Within GGA-PBEsol, KScTi₂O₆ (Pmm2) (pressure: 10 GPa) is found to have a maximum first-shell K–neighbour separation r_max of 3.097 Å and a volume change of -7.327 %.

Within GGA-PBE, PtTl₄ (Im3̄m) (remark: doubtful: it includes the strain energy of another functional's geometry) is found to have a heat of formation of 0.10 eV atom⁻¹.

Pd (Fm-3m) (-3% biaxial strain in the (001) plane) was studied in r²SCAN, where its volume equals 14.7 Å³/atom. Experiment gives unstrained Pd (Fm-3m) a volume of 14.75 Å³/atom (diffraction).

Within BLYP, LaCoS3 (R3m) (at 4.5 GPa) (remark: doubtful) is found to have an electronic density of states near the Fermi level (within about 0.4 eV) of 0.670 states/eV per atom.

Within GGA-PBE, Pb₂ZrNbO₆ (P4/mmm) is found to have a volume of 14.2 Å³/atom.

Ti₂SnO₆ (C222) (with the lattice vectors of SnGe₂O₆) was studied in PW91, where its calculated minimum vertical band gap equals 3.849 eV.

xifengite (Fe₅Si₃) (-3.6% biaxial strain in (0001), no Poisson relaxation) was studied in GGA-PBEsol, where its magnetization M equals 0.76 μ_B/atom. In the lab, unstrained Fe5Si3 (D8_8 (Mn5Si3 type), P63/mcm) shows a saturation moment per atom of 0.606 μB (0 K).

Within PET-OMat-S+D3(BJ) (machine-learned potential), ordered Sn₀.₇₅Ge₀.₇₅Si₁.₅N₄ (P1) (-1.5% isotropic strain within the (010) plane) is found to have a strain energy of 5.906 meV per atom and a ⟨σ_∥⟩ (tension positive) of -5.188 GPa.

Sr2HfSnO6 (Fm-3m) (at 4 GPa) was studied in r²SCAN, where its harmonic mean of the directional hole effective masses equals 1.170 m_e.

Within MACE-MPA-0 (machine-learned potential), ordered Na₀.₅Li₀.₅Ba₃N (P6̄m2) is found to have a Hill-averaged shear modulus G_H of 5.92 GPa, a Young's modulus (Voigt–Reuss–Hill average) of 14.82 GPa, a second-order elastic constant C11 of 17.33 GPa, a second-order elastic constant C12 of 5.98 GPa, a second-order elastic constant C13 of 1.21 GPa and a second-order elastic constant C33 of 41.29 GPa.

CsCl-type RuSi (Pm-3m) was studied in r²SCAN, where its volume equals 12.4 Å³/atom.

L12 TiPt₃ (Pm3̄m) was studied in GGA-PBE, where its crystal density equals 17.11 g/cc, its mean NN distance equals 2.791 Å, its length of lattice vector a equals 3.946 Å and its ⟨d_NN⟩ (Pt site, 12-fold coordination) equals 2.791 Å. When it is measured, a = 3.898 Å (L1_2, 298 K).

Within GGA-PBEsol, AgCu2Al3O6 (C2/m) (-0.5% biaxial strain in the (001) plane) is found to have a calculated minimum vertical band gap of 2.191 eV.

CaZrAl₈ (C2/m) was studied in PET-OMat-S (machine-learned potential), where its heat of formation equals -0.15 eV atom⁻¹.

ordered GaP₀.₂₅As₀.₅Sb₀.₂₅ (I4̄2m) was studied in GFN1-xTB (tight binding), where its lowest ω_opt(Γ) (< 0 if imaginary) equals 54.15 1/cm.

Within GGA-PBEsol, wurtzite cadmium(II) sulfide (remark: without LO-TO splitting) is found to have a highest Γ-point phonon frequency of 296 1/cm. When CdS (F-43m) is measured, the highest zone-centre phonon is 246 cm⁻¹ (film, 4.1 nm, 100 K, in situ resonant Raman).

Within PBE+D3(BJ), In3GaSe4 (P3m1) (+1.5% uniaxial strain along [1-100], other dimensions held) is found to have a strain energy of 1.223 meV per atom and a uniaxial stress (+ tensile, − compressive) of 0.975 GPa.

Within r2SCAN+rVV10, ordered Ta₀.₅Nb₀.₅Al₃ (C2) (remark: doubtful: it includes the strain energy of another functional's geometry) is found to have a heat of formation of -0.43 eV atom⁻¹.

Within GGA-PBE, Mn₂Fe₂PdNi₃ (Pmmm) (uniaxially strained by +0.75% along [010]) is found to have a volume of 12.5 Å³/atom.

Ba2TiPbO6 (P4/mmm) was studied in SevenNet-l3i5 (machine-learned potential), where its Hill-averaged shear modulus G_H equals 76.54 GPa, its Young's modulus (Voigt–Reuss–Hill average) equals 189.3 GPa, its second-order elastic constant C11 equals 223.8 GPa, its second-order elastic constant C12 equals 71.22 GPa, its second-order elastic constant C13 equals 65.65 GPa and its second-order elastic constant C33 equals 225.6 GPa.

Hf2Ti2NbN5 (R3m) was studied in PET-OMat-S (machine-learned potential), where its bulk modulus equals 266 GPa.

Within DFT-LDA, Ba₂OS (R3̄m) (+2% isotropic strain within the (0001) plane) is found to have a volume of 25.6 Å³/atom.

Within GGA-PBEsol, Ta2Nb2V2C5N (Pm) is found to have a minimum first-shell distance around Nb of 2.142 Å and a maximum first-shell Nb–neighbour separation r_max of 2.173 Å.

Within vdW-DF2, AuAg3Sn4 (P2/m) is found to have an electronic density of states near the Fermi level (within about 0.2 eV) of 0.479 states/eV per atom.